* SnSiSe4 (Cmmm): rSCAN computed bandgap 0.00 eV
* 2H-GaSb: r²SCAN computed bandgap 0.42 eV; vs measured: GaSb (P63mc): band gap = 0.84 eV (nanostructure, monochromated valence EELS onset)
* TiRu₃O₈ (C2/m, No. 12), ε = -3% along [001], all other strain components zero: PBE computed bandgap 0.00 eV
* Mn₂AsPS₆, isolated sheet: HSE03 computed bandgap 1.04 eV
* Sr₂HfZrO₆ (P4/mmm, No. 123): PBEsol computed bandgap 3.42 eV
* NaBiS₂ (R3̄m, No. 166): PW91 computed bandgap 1.49 eV; vs measured: NaBiS2 (alloy, Fm-3m): band gap = 1.4 eV (nanostructure, optical absorption)
* Pd5NiTe6 (P-3m1), -0.75% uniaxial strain along [0001]: PBE computed bandgap 0.00 eV
* In₃AlP₃As (R3m, No. 160): B3LYP computed bandgap 1.79 eV